Computed values

HSE gives BaAuSn (space group P-6m2) a density of states N(E) averaged over approximately E_F ± 0.2 eV of 0.423 states/eV per atom, a mean Fermi speed of 6.051 10⁵ m/s, a modulus of rigidity (Hill average) of 21.95 GPa, a Hill Young's modulus E_H of 55.81 GPa, an elastic constant C11 of 96.86 GPa and an elastic constant C12 of 38.39 GPa.

DFT-LDA gives HfZr2S2Se4 (space group P3m1) (+0.75% biaxial strain in the (0001) plane) a theoretical lowest direct bandgap of 0.862 eV.

optPBE-vdW predicts that SrRh2Zn (space group R-3m) has a theoretical band gap E_g of 0.0 eV.

DFT-LDA gives ScSnTe (space group P4/nmm) a ΔH_f of -0.9 eV/atom.

r²SCAN gives Al6WO12 (space group R-3) (at 6 GPa) a theoretical band gap E_g of 3.6 eV.

r²SCAN gives NiAgCu3 (space group Imm2) (+1.5% biaxial strain in the (001) plane) an atomic volume of 13 Å3/atom.

SevenNet-l3i5 (machine-learned potential) gives Sr2MnO4 (space group I4/mmm) (+2.4% biaxial strain in the (100) plane, other dimensions held) (remark: not the ground state; without LO-TO splitting) a highest Γ-point phonon frequency of 461 1/cm.

rVV10 gives Lu2BiSbO6 (space group R3) a ΔH_f of -2.5 eV/atom.

MACE-MPA-0 (machine-learned potential) predicts that VNi5 (space group Cmmm) has a ΔH_f of -0.2 eV/atom.

GGA-PBEsol gives MgGa2Se3Te (space group P1) (-0.75% uniaxial strain along [010]) a strain energy of 0.141 meV atom⁻¹ and a uniaxial stress (tension positive) of -0.226 GPa.

GGA-PBEsol gives MnFe2Pt (space group R-3m) (remark: not the ground state) a net spin moment of 2.2 Bohr magnetons per atom.

GGA-PBEsol gives sodium hexafluorostannate(IV) (space group P-31m) an atomic volume of 14 Å3/atom.

HSE predicts that Ba2LaTaO6 (space group R-3) has a unit-cell edge length a of 6.141 Å, a lattice constant c of 14.79 Å, a density of 7.120 g/cm^3 and an avg. NN distance r_NN of 2.179 Å.

DFT-LDA gives fluorite-type iron disilicide a density of states N(E) averaged over approximately E_F ± 0.2 eV of 0.844 states/eV per atom and a mean Fermi speed of 4.189 10⁵ m/s.

SevenNet-l3i5 (machine-learned potential) predicts that PtB2O4 (space group C2/c) (remark: without LO-TO splitting) has a highest Γ-point phonon frequency of 1086 1/cm.

r²SCAN+D3(BJ) gives zinc indium telluride (space group R3m) an atomic volume of 33 Å3/atom.

r²SCAN gives hexagonal Al4SiC4 (+2.25% uniaxial strain along [11-20]) a frequency of the lowest Γ-point optical mode (negative values denote imaginary frequencies) of 84.67 1/cm, a mean electronic dielectric constant ε_∞ of 7.193 and an orientationally averaged refractive index in the long-wavelength limit of 2.682.

r²SCAN predicts that MgZrIrIn (space group F-43m) (+1.5% biaxial strain in the (001) plane) has a strain energy of 2.880 meV atom⁻¹ and a mean biaxial stress (tension positive) of 1.767 GPa.

PET-OMat-S+D3(BJ) (machine-learned potential) predicts that tungstenite (tungsten(IV) sulfide) (space group P6_3/mmc) (at 2 GPa) has an atomic volume of 17 Å3/atom. In the lab, WS2 (P63/mmc) at ambient pressure shows a volume of 17.68 Å³/atom (diffraction).

r²SCAN+rVV10 gives copper monofluoride (space group I4/mmm) (remark: without LO-TO splitting) a highest Γ-point phonon frequency of 255 1/cm.

MACE-MPA-0 (machine-learned potential) predicts that Sr4BaO5 (space group I4/mmm) (remark: without LO-TO splitting) has a highest Γ-point phonon frequency of 417 1/cm.

GLLB-SC gives 4H-ZnS (space group P63mc) (-0.8% uniaxial strain along [0001]) a theoretical lowest direct bandgap of 3.729 eV. Experiment gives unstrained ZnS (4H, P63mc) a band gap of 3.85 eV.

r²SCAN predicts that Ti2CSb (space group P6_3/mmc) has a frequency of the lowest Γ-point optical mode (negative values denote imaginary frequencies) of 80.37 1/cm.

evGW0@r²SCAN gives CdB2TiO6 (space group R-3) a theoretical band gap E_g of 5.4 eV.